| Crystal | Symmetry | measured | Functional | Remark | Maximum zone-center phonon frequency (no LO-TO splitting) [cm-1] |
|---|---|---|---|---|---|
| delafossite CuFeO2 | R-3m, rhombohedral | highest zone-centre phonon 692 cm⁻¹ (delafossite 3R rhombohedral, single crystal, 300 K, polarized micro-Raman) | PET-OMat, harmonic, on a structure that the potential relaxed and DFT didn't | without LO-TO splitting | 648 |
| rock salt MgS | - | highest zone-centre phonon 240 cm⁻¹ (infrared spectroscopy) | LDA | without LO-TO splitting | 252 |
| chalcopyrite CdSiP2 | - | - | HSE06+D3 | without LO-TO splitting | 515 |
| chalcopyrite AgGaS2 | I-42d, tetragonal | highest zone-centre phonon 368.3 cm⁻¹ (E(TO) mode) | RPBE | without LO-TO splitting | 321 |
| Cs2 F6 Hf1 | P-3m1, trigonal | - | LAK | without LO-TO splitting | 592 |
| K1 Nb3 O8 | Cmcm, orthorhombic | - | AM05 | without LO-TO splitting | 975 |
| Co2 O4 Zn1 | Fd-3m, cubic | Co2 O4 Zn1 (Fd-3m): highest zone-centre phonon 717.8 cm⁻¹ (film, resonance Raman) | r2SCANh | without LO-TO splitting | 748 |
| Cl5 K1 Pb2 | P2_1/c, monoclinic | - | PBEsol | it relaxed far from the starting structure; without LO-TO splitting | 213 |
| covellite CuS | P6_3/mmc, hexagonal | CuS (hexagonal covellite, P63/mmc): highest zone-centre phonon 471 cm⁻¹ (film, Raman spectroscopy) | PBE | without LO-TO splitting | 428 |
| zircon-type YPO4 | - | highest zone-centre phonon 1058 cm⁻¹ (Raman) | MS2 | without LO-TO splitting | 1052 |
| α′-Ga2S3 | Cc, monoclinic | highest zone-centre phonon 407 cm⁻¹ (powder, Raman scattering) | vdW-DF2 | without LO-TO splitting | 350 |
| orthorhombic K3SbS4 | - | highest zone-centre phonon 390 cm⁻¹ (powder, Raman) | PBEsol | without LO-TO splitting | 369 |